LiFeOF2 (space group C2/c) by r2SCAN+U => E_f -2.50 eV atom⁻¹
yttrium gallium nitride (Y₃GaN₂) (space group P6₃/mmc) by r²SCAN => E_f -1.44 eV atom⁻¹
A15 Mo₃Ge by r²SCAN => E_f -0.15 eV atom⁻¹; vs experiment: formation enthalpy = -21 kJ/mol
CdSb2O5 (space group Pbca) by r²SCAN => E_f -1.45 eV atom⁻¹
B2 NiZn by r²SCAN => E_f -0.24 eV atom⁻¹
monoclinic SrBiO₃ by r²SCAN => E_f -2.00 eV atom⁻¹
Na₂AlBO₄ (space group I4̄) by r²SCAN => E_f -2.58 eV atom⁻¹
silver magnesium aluminum selenide (AgMg₂AlSe₄) (space group I4̄2m) by r²SCAN => E_f -1.11 eV atom⁻¹
FeRh5Al6 (space group Immm) by r²SCAN => E_f -1.01 eV atom⁻¹
lanthanum silver niobium oxide (LaAgNb₂O₇) (space group P4/mmm) by r²SCAN => E_f -2.76 eV atom⁻¹
Zr3IrN (space group Cmcm) by r²SCAN => E_f -1.27 eV atom⁻¹
cobalt platinum oxide (CoPt₃O₆) (space group Cmmm) by r2SCAN+U => E_f -0.87 eV atom⁻¹
ordered Mg₀.₂₅Hg₀.₇₅S (space group P4̄3m) by r2SCAN+rVV10 => E_f -0.55 eV atom⁻¹
rock-salt MgS (space group Fm-3m) by r²SCAN => E_f -1.68 eV atom⁻¹; vs experiment: formation enthalpy = -346 kJ/mol, or -1.79 eV/atom (rock salt)
iron silicide (Fe₈Si) (space group I4/mmm) by r²SCAN => E_f -0.04 eV atom⁻¹
Nb5V (space group C2/m) by r²SCAN => E_f 0.02 eV atom⁻¹
NiO(OH) (space group Cm) by r2SCAN+U+rVV10 => E_f -0.99 eV atom⁻¹; vs experiment: NiO(OH) (phase not stated): formation enthalpy = -391.2 kJ/mol (298 K)
C3H5NS2 (space group P-1) by r2SCAN+rVV10 => E_f -0.08 eV atom⁻¹
intermetallic TaRu₃ (space group Pm3̄m) by r²SCAN => E_f -0.20 eV atom⁻¹
LiCdPS4 (space group I-4) by r²SCAN => E_f -0.75 eV atom⁻¹
Sb₈S₃ (space group R3̄m) by r2SCAN+rVV10 => E_f -0.09 eV atom⁻¹
Ti₅Si₃C (space group P6₃/mcm) by r²SCAN => E_f -0.87 eV atom⁻¹
Mg₃Se₂S (space group Cc) by r2SCAN+rVV10 => E_f -1.51 eV atom⁻¹
barium tungsten nitride (Ba₃WN₄) (space group Pbca) by r²SCAN => E_f -1.14 eV atom⁻¹
barium beryllium oxide (Ba₃BeO₄) (space group R3̄c) by r²SCAN => E_f -2.86 eV atom⁻¹
LuGaO3 (space group P63cm) by r2SCAN0 => E_f -3.05 eV atom⁻¹
Ag₂CdSiSeS₃ (space group Cm) by HSE => E_f -0.54 eV atom⁻¹
half-Heusler hafnium nickel tin by r²SCAN => E_f -0.69 eV atom⁻¹
Ni2V2O7 (space group P21/c) by r2SCAN+U => E_f -1.99 eV atom⁻¹
RaBiO2Br (space group Cmcm) by r2SCAN+rVV10 => E_f -2.13 eV atom⁻¹
yttrium copper oxide (Y₂Cu₂O₅) (space group Pnma) by r2SCAN+U => E_f -2.51 eV atom⁻¹; vs experiment: Y2Cu2O5 (Pna21): formation enthalpy = -2210 kJ/mol (powder, 298.15 K)
dipotassium cyanurate (K₂C₃O₃N₃H) (space group Cmcm) by r²SCAN => E_f -1.02 eV atom⁻¹